formula, symmetry, system, theory, result, lab value
CaTaN2, Fd-3m, compare: mixture, PBEsol, GGA-PBEsol atomic volume 11.78 Å³ per atom; PBEsol formation energy -1.376 eV per atom, "CaTaN2 (R-3m): formation enthalpy = -643.7 kJ/mol (powder, high-temperature oxide melt drop solution calorimetry)"
wurtzite-derived Zn2SbN3, Cmc21, (100) surface, the study of adsorption in HSE06 (starting from r²SCAN+rVV10's structures), HSE06 ΔE_ads(O) 2.72 eV; HSE06 ΔE_ads(S) 0.39 eV; difference in adsorption energies (O minus S) at the HSE06 level 2.33 eV, -
monoclinic Ba₂LaO₆Ta, P2₁/c, -, r2SCAN, ΔEf -3.4 eV per atom, -
cubic Ir₂La, Fd3̄m, -, r2SCAN, G 68 GPa; elastic modulus 182 GPa, -